{"compound": "Na₂CdBr₄", "space_group": "Cmmm", "system": "neutral antisite Na on the Cd sublattice, 28 atoms/cell", "method": "mBEEF", "calculated widest gap near the Fermi level [eV]": 4.100, "calculated gap between filled and empty levels [eV]": 0.000}
{"compound": "MgMoN₂", "space_group": "P6₃/mmc", "system": "Ge substitutional on Mo, Ge doping level: 25%", "method": "r2SCAN", "calculated widest gap near the Fermi level [eV]": 0.810, "calculated gap between filled and empty levels [eV]": 0.810}
{"compound": "Ba₄SSe₃", "space_group": "R3̄m", "system": "neutral Ba vacancy defect (next to 3 S and 3 Se), 32 atoms/cell", "method": "HSE06", "calculated widest gap near the Fermi level [eV]": 2.728, "calculated gap between filled and empty levels [eV]": 0.000, "net spin moment of the cell [μB]": 2, "largest spin moment on one atom [μB]": 0.355}
{"compound": "Cs₄AuCuAs₂", "space_group": "C2/m", "system": "neutral antisite Cu on the Au sublattice, 32 atoms/cell", "method": "OFR2", "calculated widest gap near the Fermi level [eV]": 1.033, "calculated gap between filled and empty levels [eV]": 1.033}
{"compound": "Cs₂Ni₃S₄", "space_group": "Fmmm", "system": "neutral S vacancy defect, 36 atoms/cell", "method": "HSE06", "calculated widest gap near the Fermi level [eV]": 1.699, "calculated gap between filled and empty levels [eV]": 1.699}
{"compound": "Zr₄S₇Se", "space_group": "P3m1", "system": "Ta substitutional on Zr (site 2 of 4), 1 of 12 replaced", "method": "PBEsol0", "remark": "doubtful", "calculated widest gap near the Fermi level [eV]": 0.645, "net spin moment of the cell [μB]": 0.500, "largest spin moment on one atom [μB]": 0.141}
{"compound": "U₃H₂O₁₀", "space_group": "P1̄", "system": "P substitutional on O (site 5 of 5), 1 of 20 replaced", "method": "HSE06", "remark": "doubtful", "calculated widest gap near the Fermi level [eV]": 1.530}
{"compound": "GeBi4Te7", "space_group": "P-3m1", "system": "Y substituting for Bi (site 2 of 2), 1 in 16", "method": "HSE06", "calculated widest gap near the Fermi level [eV]": 1.113, "calculated gap between filled and empty levels [eV]": 1.113, "observed": "undoped GeBi4Te7 (P-3m1): band gap = 0.21 eV (electrical resistivity)"}
{"compound": "bridgmanite (MgSiO3)", "space_group": "Pnma", "system": "Ga substituting for Mg, 1 in 8", "method": "HSE06", "calculated widest gap near the Fermi level [eV]": 4.492, "calculated gap between filled and empty levels [eV]": 1.566, "net spin moment of the cell [μB]": 1, "largest spin moment on one atom [μB]": 0.305, "observed": "undoped MgSiO3 (enstatite, Pbca): band gap = 8.8 eV (300 K, normal-incidence specular reflectance)"}
{"compound": "Zn₂InPN₄", "space_group": "Pmn2₁", "system": "Hg substitutional on In, 1 of 4 replaced", "method": "DD-r2SCANH", "calculated widest gap near the Fermi level [eV]": 2.115, "calculated gap between filled and empty levels [eV]": 0.413, "net spin moment of the cell [μB]": 1, "largest spin moment on one atom [μB]": 0.359}
{"compound": "Ba₂IrO₄", "space_group": "P4/mmm", "system": "neutral O vacancy defect, 28 atoms/cell", "method": "HSE06", "remark": "not the ground state", "calculated widest gap near the Fermi level [eV]": 1.222, "calculated gap between filled and empty levels [eV]": 1.222, "net spin moment of the cell [μB]": 8, "largest spin moment on one atom [μB]": 1.446, "observed": "Ba2IrO4 (I4/mmm): band gap = 0.11 eV (film, 295 K, optical absorption edge)"}
{"compound": "double perovskite Sr₂GdRuO₆", "method": "HISS", "remark": "not the ground state", "calculated widest gap near the Fermi level [eV]": 3.244, "calculated gap between filled and empty levels [eV]": 3.244, "largest spin moment on one atom [μB]": 6.912}
{"compound": "Ba₃W₂O₉", "space_group": "R3̄m", "system": "Ca substitutional on Ba (site 1 of 2), 1 of 12 replaced", "method": "DD-r2SCANH", "calculated widest gap near the Fermi level [eV]": 5.025, "calculated gap between filled and empty levels [eV]": 5.025}
{"compound": "In₇P₄As₃", "space_group": "Cm", "system": "neutral antisite As on the In sublattice (site 4 of 7), 42 atoms/cell", "method": "HSE06", "calculated widest gap near the Fermi level [eV]": 0.606, "calculated gap between filled and empty levels [eV]": 0.606}
{"compound": "wurtz-stannite Li₂CdGeO₄", "system": "Bi substitutional on Ge, 1 of 4 replaced", "method": "revPBE0", "remark": "doubtful", "calculated widest gap near the Fermi level [eV]": 1.887}
{"compound": "MgCdZn₅O₇", "space_group": "R3m", "system": "neutral antisite Cd on the Zn sublattice (site 1 of 5), 42 atoms/cell", "method": "r2SCAN0", "calculated widest gap near the Fermi level [eV]": 2.903, "calculated gap between filled and empty levels [eV]": 2.903}